CuS (P42/mmc), -1.6% uniaxial strain along [100]; MACE-MPA-0 (machine-learned potential); atomic volume 17.9 Å^3/atom [experiment: unstrained CuS (P63/mmc): volume = 16.96 Å³/atom (295 K, diffraction)]
Nb2TaP3 (Amm2, orthorhombic); GGA-PBEsol (remark: doubtful: it includes the strain energy of another functional's geometry); ΔEf -1.06 eV per atom